First-principles data

Within DFT (PBE), Ta<sub>2</sub>WRu (P4/mmm, #123) (+3% strain applied along the [110] axis) is found to have a volume of 16.7 Å³/atom.
Measurements on FeF2 (P42/mnm) find a highest zone-centre phonon of 496 cm⁻¹ (polarized Raman scattering at room temperature). Within DFT (PBEsol), rutile FeF<sub>2</sub> (remark: without LO-TO splitting) is found to have a top optical phonon of 482 cm-1.
Cu<sub>2</sub>PtNi (P3m1, #156) was studied in PW91, where its density of states within about 0.2 eV of the Fermi level equals 0.977 states/eV per atom, its mean Fermi velocity equals 3.239 10⁵ m/s, its spin polarisation near the Fermi level equals -53.21 % and its largest spin moment on one atom equals 0.508 μB.
α-Zr (P63/mmc) (-3% biaxial strain in the (10-10) plane) was studied in DFT (r2SCAN), where its density of states within about 0.2 eV of the Fermi level equals 0.914 states/eV per atom, its energy relative to the unstrained cell equals 21.01 meV/atom and its mean in-plane stress, positive in tension equals -4.789 GPa.
Within DFT (r2SCAN), TaCrAlC (P-3m1, #164) (P = 10 GPa) is found to have a volume of 12.1 Å³/atom.
Sr2HfRuO6 (C2/m) ((001)-plane biaxial strain: +1%) was studied in DFT (PBE), where its lattice constant a equals 9.964 Å, its lattice constant b equals 5.755 Å, its lattice constant c equals 5.718 Å, its density equals 6.884 g/cm³, its mean distance to the nearest neighbour equals 2.129 Å and its shortest distance from Sr to its first shell of neighbours equals 2.583 Å.
Within DFT (PBE), Fe<sub>2</sub>NF (R-3m, #166) is found to have a density of states within about 0.2 eV of the Fermi level of 0.659 states/eV per atom, a mean Fermi velocity of 2.361 10⁵ m/s, a spin polarisation near the Fermi level of -41.60 % and a largest spin moment on one atom of 1.599 μB.
Within optB86b-vdW, TiTaCu<sub>2</sub> (Pmm2, #25) is found to have a volume of 14.7 Å³/atom.
Within DFT (PBEsol), Pb<sub>2</sub>ZrTiO<sub>6</sub> (P4mm, #99) (+1.2% biaxial strain parallel to (001)) is found to have a volume of 13.5 Å³/atom.
Within HSE06@PBE, Ba3GeO5 (I4/mcm) (+1.5% biaxial strain in the (001) plane) is found to have a computed smallest direct gap of 4.371 eV.
Within DFT (PBE), Rh2O3(II)-type In<sub>2</sub>O<sub>3</sub> (+1.5% biaxial strain parallel to (001)) (remark: doubtful) is found to have a hole mass (harmonic mean over directions) of 2.643 m_e.
Hg<sub>3</sub>NF<sub>3</sub> (Pm-3m, #221) was studied in DFT (LDA), where its bulk modulus equals 114 GPa.